Calculated properties

Compound; Symmetry; System; Functional; Result; measured
PbNbO3; Pm-3m; on the lattice of BaNbO3; DFT-PBEsol; electronic density of states near the Fermi level (within about 0.2 eV) 0.403 states/eV per atom; -
wurtzite boron phosphide; -; -; GW (G0W0@PBE); theoretical lowest direct band-gap energy E_dir 3.613 eV; BP (F-43m): smallest direct gap 4.25 eV (film, photo- and electroreflectance)